| Compound | Space group | Functional | Result | experiment |
|---|---|---|---|---|
| NbSCl | R3m | r2SCAN+rVV10 | calculated E_g (direct) 1.15 eV | - |
| Ba5Bi2O9Cl2 | R32 | HSE06 | calculated E_g (direct) 2.06 eV | - |
| LaCeAl2O6 | R32 | r2SCAN | calculated E_g (direct) 1.05 eV | - |
| BaSrCo2O5 | P4/mbm | PBE+U | calculated E_g (direct) 1.55 eV | - |
| NaLi3TiO4 | Fmm2 | r2SCANh | calculated E_g (direct) 6.44 eV; theoretical density 2.63 g/cm³; E_compound − E_competing phases 22 meV atom⁻¹ | - |
| YAs2P3 | P21/m | HSE06 | calculated E_g (direct) 1.17 eV | - |
| NaInF4 | I41/amd | HSE06 | calculated E_g (direct) 5.91 eV; theoretical density 4.88 g/cm³ | - |
| Cs3BAs2 | C2/c | HSE06 | calculated E_g (direct) 2.39 eV | - |
| cubic perovskite rubidium trifluorocadmate | - | r2SCAN | calculated E_g (direct) 5.62 eV | - |
| Mg2TeO5 | C2/c | HSE06 | calculated E_g (direct) 4.56 eV | - |
| C2H6O2Se | P-1 | r2SCAN+D4 | calculated E_g (direct) 4.27 eV | - |
| calcium carbonate (CaCO3) | P212121 | HSE06 | calculated E_g (direct) 7.09 eV; theoretical density 2.67 g/cm³; E_compound − E_competing phases 12 meV atom⁻¹ | CaCO3 (trigonal (marble), R-3c): density 2.71 g/cm³ |
| Lu2NbO5(OH) | Pc | HSE06 | calculated E_g (direct) 5.06 eV | - |
| ZnIn2S4 | R-3m | PBE | calculated E_g (direct) 0.77 eV | ZnIn2S4 (hexagonal, P63mc): band gap 2.4 eV (powder, UV-vis diffuse reflectance) |
| thorium nitride fluoride (ThNF) | R-3m | HSE06 | calculated E_g (direct) 3.29 eV | band gap 3.0 eV (approximate experimental value) |
| alpha-cuprous aluminum chloride | - | HSE06 | calculated E_g (direct) 4.63 eV | optical gap 4.3 eV (powder, diffuse reflectance edge) |
| Li2PbSiS4 | I-42m | HSE06 | calculated E_g (direct) 3.12 eV; calculated SOC-corrected band gap 2.21 eV | band gap 2.51 eV (tetragonal) |
| AgScSe2 | Pnma | HSE06 | calculated E_g (direct) 1.65 eV | - |
| CsZnGaTe3 | C2221 | HSE06 | calculated E_g (direct) 2.20 eV | - |
| LaZnNS | R3m | r2SCAN+rVV10 | calculated E_g (direct) 3.08 eV | - |
| Na4Cu2Se3 | I4/mmm | HSE06 | calculated E_g (direct) 1.45 eV; theoretical density 3.79 g/cm³; E_compound − E_competing phases 108 meV atom⁻¹ | - |
| strontium magnesium tetrafluoride (SrMgF4) | Cmc21 | r2SCAN0 | calculated E_g (direct) 10.50 eV; theoretical density 3.98 g/cm³; E_compound − E_competing phases 18 meV atom⁻¹ | SrMgF4 (Cmcm): density 3.9 g/cm³ (X-ray density, X-ray powder diffraction) |
| NaOH·2H2O | Pmm2 | r2SCAN+rVV10 | calculated E_g (direct) 4.41 eV | - |
| sulvanite-type copper tantalum sulfide | P-43m | HSE06 | calculated E_g (direct) 3.47 eV; theoretical density 4.79 g/cm³; E_compound − E_competing phases -88 meV atom⁻¹ | - |